Simulation summary

| Formula | Symmetry | System | experimental value | Method | Remark | Result |
|---|---|---|---|---|---|---|
| Al2S2BrI | Pmm2 | - | - | DFT (LDA) | - | volume 23.2 Å³ per atom |
| hexagonal BeNaP | P$\bar{6}$m2, #187 | - | - | DFT-r2SCAN | - | electron effective mass 0.40 mₑ |
| tetragonal Co$_2$NiTi | P4/mmm, #123 | - | - | PBEsol+DMFT | - | largest lasting magnetic moment of any d shell in the paramagnetic regime 0.439 Bohr magnetons; largest equal-time local magnetic moment of any d shell 1.616 Bohr magnetons; quasiparticle mass enhancement 1.742 |
| monoclinic GaInSe$_2$Te | Cm, #8 | - | - | HSE06+D3(BJ) | doubtful: the run may have ended in a false, metastable or unconverged electronic or spin state | theoretical VBM–CBM gap 0.28 eV |
| rhombohedral Ta$_2$TiW$_4$ | R$\bar{3}$m, #166 | - | - | WC | - | N(E) within ~0.2 eV of E$_F$ 0.973 states/eV per atom |
| monoclinic In$_4$O$_8$Sn | C2/m, #12 | - | - | MACE-MPA-0 (machine-learned potential) | - | volume 15.0 Å³ per atom |
| Ge6SiC | P3m1 | - | - | DFT-HSE06 | - | volume 19.8 Å³ per atom |
| trigonal O$_2$SrZn | P3$_1$21, #152 | - | - | r²SCAN+D3(BJ) | - | formation energy -2.33 eV/atom |
| Hg3Zn2S4Te | R3m | - | - | PET-MAD-S 1.6 (machine-learned potential) | - | volume 25.2 Å³ per atom |
| cubic Cu$_3$PTe$_4$ | P$\bar{4}$3m, #215 | - | - | DFT-PBEsol | - | volume 25.1 Å³ per atom |
| tetragonal AuIn$_2$Nb | P4/mmm, #123 | same cell size and shape as NbCuIn$_2$ | - | DFT-r2SCAN | - | basal-plane ρλ 20.97 10⁻¹⁶ Ω m²; (ρλ)_c 21.06 10⁻¹⁶ Ω m² |
| rhombohedral Be$_2$HgS$_4$Zn | R3m, #160 | - | - | DFT-r2SCAN | - | lowest Γ-point phonon frequency excluding acoustic modes (imaginary reported as negative) 31.17 1/cm; average electronic part of the relative permittivity 5.892; orientationally averaged refractive index in the long-wavelength limit 2.427 |
| orthorhombic Ge$_4$PbSn | Imm2, #44 | - | - | DFT (LDA) | - | formation energy 0.13 eV/atom |
| Al4PN3 | Pm-3m | - | - | PET-OMat-S (machine-learned potential) | doubtful: the cell and its end members may not have kept one structure | mixing energy relative to AlN and AlP in the Fm$\bar{3}$m structure 531.1 meV per atom |
| rhombohedral CGe$_3$Si$_3$Ta | R3m, #160 | - | - | MACE-MPA-0 (machine-learned potential) | - | bulk modulus B$_0$ 103 GPa |
| tetragonal NNbO$_2$Sr | P4mm, #99 | sheared by +4.5% between the [100] and [001] axes | unstrained NNbO2Sr (perovskite, I4/mcm): band gap = 1.8 eV (powder, UV-vis diffuse reflectance spectroscopy) | r²SCAN+D3(BJ)-ATM | - | theoretical VBM–CBM gap 1.83 eV |
| orthorhombic AuBaSi | Pmma, #51 | - | - | PET-OMAD-S (machine-learned potential) | - | lowest Γ-point phonon frequency excluding acoustic modes (imaginary reported as negative) 49.34 1/cm |
| rhombohedral Se$_6$Ti$_2$V | R$\bar{3}$, #148 | same cell size and shape as SnTi$_2$Se$_6$ | - | r²SCAN+D3(BJ) | - | nearest-neighbor distance averaged over all atoms 2.567 Å; mean bond length between the V site and its 6 nearest neighbours 2.565 Å |
| SrZnGa2O5 | C2 | - | - | DFT-HSE06 | - | theoretical lowest direct band-gap energy E$_{dir}$ 3.516 eV |
| tetragonal PdTa$_2$Zn$_2$Zr | I4mm, #107 | - | - | vdW-DF2 | - | N(E) within ~0.4 eV of E$_F$ 0.964 states/eV per atom |
| hexagonal close-packed Ti | - | uniaxial strain ε = +1% along [11$\bar{2}$0] | unstrained Ti (P63/mmc): volume = 17.66 Å³/atom (diffraction) | DFT-PBEsol | - | volume 16.8 Å³ per atom |
| rhombohedral CdInSbSe | R3m, #160 | - | - | DFT-r2SCAN | - | lowest Γ-point phonon frequency excluding acoustic modes (imaginary reported as negative) 33.87 1/cm |
| rhombohedral Bi$_3$GaSe$_6$ | R3m, #160 | same cell size and shape as Bi$_3$InSe$_6$ | - | rVV10 | - | theoretical lowest direct band-gap energy E$_{dir}$ 0.334 eV |
| orthorhombic Ga$_2$InSb$_3$ | C222$_1$, #20 | - | - | DFT-r2SCAN | without LO-TO splitting | maximum zone-center phonon frequency (no LO-TO splitting) 215 1/cm |
| monoclinic AlGa$_2$InSe$_3$Te | Cm, #8 | -0.8% isotropic strain within the (100) plane | - | DFT (LDA) | - | theoretical lowest direct band-gap energy E$_{dir}$ 0.673 eV |
| NiAs-type MgS | P6$_3$/mmc, #194 | - | MgS (Fm-3m): volume = 17.61 Å³/atom (diffraction) | DFT-r2SCAN | - | volume 17.7 Å³ per atom |
| cubic Fe$_3$Ge | Fm$\bar{3}$m, #225 | uniaxial strain ε = +2.4% along [111] | - | PBEsol+DMFT | - | largest lasting magnetic moment of any d shell in the paramagnetic regime 2.415 Bohr magnetons; largest equal-time local magnetic moment of any d shell 2.656 Bohr magnetons |
| CaLa2SnO6 | R3 | - | - | DFT-PBEsol | - | static relative permittivity 20.9 |
| hexagonal N$_2$Sc$_4$SeSn | P$\bar{6}$m2, #187 | - | - | r²SCAN+SOC | - | N(E) within ~0.2 eV of E$_F$ 0.349 states/eV per atom |
| trigonal MgS$_6$Zn$_5$ | P3m1, #156 | - | - | DFT-r2SCAN | - | lattice constant a 3.839 Å; c 18.87 Å; mass per unit volume 3.748 g/cm3; nearest-neighbor distance averaged over all atoms 2.340 Å |
| CuScGeS4 | I-4 | - | - | PET-OMat-S (machine-learned potential) | - | Hill shear modulus 12.98 GPa; Young's modulus E in the Hill approximation 34.92 GPa; C$_{11}$ 50.36 GPa; C$_{12}$ 25.49 GPa; C$_{13}$ 34.90 GPa; C$_{33}$ 48.33 GPa |
| monoclinic BaCaSe$_4$Sr$_2$ | P2/m, #10 | uniaxial strain ε = -3% along [100] | - | DFT-r2SCAN | - | lowest Γ-point phonon frequency excluding acoustic modes (imaginary reported as negative) 62.96 1/cm |